First-principles data

Experimentally, Cs2AgInCl6 (Fm-3m) has a volume of 28.68 Å³/atom (213 K, diffraction).
Task: estimate the DFT-PBEsol result for elpasolite Cs2AgInCl6.
Answer: average volume per atom 28 Å3/atom

Q: What does PBE+D3(BJ) give for 1T-SnSSe?
A: The average volume per atom is 24 Å3/atom.

Q: What does DFT-PBE give for RuCoNiSi6 (ruthenium cobalt nickel silicide) (P3m1) (ε_biax = +1.5% in the (0001) plane)?
A: The average volume per atom is 14 Å3/atom.

Measurements on TiO2 (P42/mnm) find a volume of 10.39 Å³/atom (diffraction).
Q: What does AM05 give for fluorite TiO2 (Fm-3m)?
A: The average volume per atom is 9 Å3/atom.

Task: estimate the MACE-MPA-0+D3(BJ) (machine-learned potential) result for Hf4Ti2SiGeO16 (P-4m2).
Answer: average volume per atom 12 Å3/atom

Task: estimate the DFT-PBE result for InGa2Sb3 (indium gallium antimonide) (Imm2).
Answer: average volume per atom 32 Å3/atom

Measurements on BiSCl (Pnma) at ambient pressure find a volume of 25.79 Å³/atom (diffraction).
Task: estimate the PBE+D3(BJ) result for demicheleite-(Cl) (BiSCl) (external pressure of 6 GPa).
Answer: average volume per atom 22 Å3/atom

Task: estimate the DFT-PBE result for intermetallic Mn4AuZn3 (P4/mmm) (+1% [100] uniaxial strain).
Answer: average volume per atom 15 Å3/atom

In experiments on GeO2 (P42/mnm) at ambient pressure, the volume is 9.21 Å³/atom (diffraction).
Q: What does SevenNet-l3i5 (machine-learned potential) give for rutile GeO2 (P4_2/mnm) (external pressure of 4.5 GPa)?
A: The average volume per atom is 10 Å3/atom.

Q: What does MACE-MPA-0 (machine-learned potential) give for TaO2 (tantalum oxide) (I4_1/a)?
A: The average volume per atom is 12 Å3/atom.

Q: What does TPSS give for WMo2Si6 (tungsten molybdenum silicide) (C222) (+0.8% [010] uniaxial strain)?
A: The average volume per atom is 13 Å3/atom.

Q: What does DFT-PBEsol give for intermetallic Sc4Ir7Co (C2/m) (+1.6% [001] uniaxial strain)?
A: The average volume per atom is 16 Å3/atom.